{"formula": "CdZnS2", "sg": "P-4m2", "xc": "DFT (PBEsol)", "bulk modulus [GPa]": 69}
{"formula": "NbTaW2", "sg": "P4/mmm", "xc": "DFT (PBEsol)", "elastic Debye temperature [K]": 299.2}
{"formula": "alpha-Sn", "case": "-1.2% biaxial strain in the (111) plane", "xc": "DFT (PBE)", "density of states within about 0.2 eV of the Fermi level [states/eV per atom]": 0.076, "energy relative to the unstrained cell [meV/atom]": 2.822, "mean in-plane stress, positive in tension [GPa]": -0.931}
{"formula": "TiNbC2", "sg": "P4/nmm", "case": "2 + 2 superlattice", "xc": "PET-OMat-S (machine-learned potential)", "volume [Å³/atom]": 10.9}
{"formula": "NaNSiO", "sg": "R3m", "xc": "DFT (PBEsol)", "volume [Å³/atom]": 16.2}
{"formula": "MgGeN2", "sg": "P3m1", "xc": "HSE06@PBE", "computed band gap [eV]": 1.46, "observed": "MgGeN2 (Pna21): band gap 4.28 eV (film, optical transmittance)"}
{"formula": "MgTiSe3", "sg": "R-3", "xc": "DFT (PBEsol)", "computed smallest direct gap [eV]": 0.559}
{"formula": "NaTlO2", "sg": "R-3m", "case": "-3% biaxial strain in the (0001) plane", "xc": "DFT (PBEsol)", "remark": "without LO-TO splitting", "highest zone-center phonon frequency [cm-1]": 446}
{"formula": "HfZrTi2N2", "sg": "Amm2", "xc": "DFT (PBEsol)", "density of states within about 0.2 eV of the Fermi level [states/eV per atom]": 0.490, "shear modulus (Hill average) [GPa]": 112.9, "Young's modulus (Hill average) [GPa]": 286.3, "Drude plasma energy (mean over directions) [eV]": 3.697, "resistivity times mean free path, ρλ (mean over directions) [10⁻¹⁶ Ω m²]": 14.45, "Poisson's ratio (Hill average)": 0.268}
{"formula": "BeHgS2", "sg": "P-4m2", "xc": "HSEsol", "computed smallest direct gap [eV]": 2.101}
{"formula": "L11 NiCu", "xc": "DFT (PBEsol)", "phonon-limited resistivity at 300 K [μΩ cm]": 3.2}
{"formula": "ScMgGe", "sg": "P63/mmc", "xc": "DFT (PBEsol)", "bulk modulus [GPa]": 75}
{"formula": "TiSi3C4", "sg": "P-4m2", "case": "-2% biaxial strain in the (001) plane", "xc": "DFT (r2SCAN)", "hole mass (harmonic mean over directions) [m_e]": 0.618, "energy relative to the unstrained cell [meV/atom]": 11.62, "mean in-plane stress, positive in tension [GPa]": -8.240}
{"formula": "beta-H2CdO2", "xc": "DFT-LDA", "hole mass (harmonic mean over directions) [m_e]": 1.037}
{"formula": "ZrMoN", "sg": "P3m1", "xc": "DFT (PBEsol)", "formation energy [eV/atom]": -0.86}
{"formula": "RbLiS", "sg": "P4/nmm", "xc": "DFT (PBEsol)", "mean electron effective mass [m_e]": 0.31}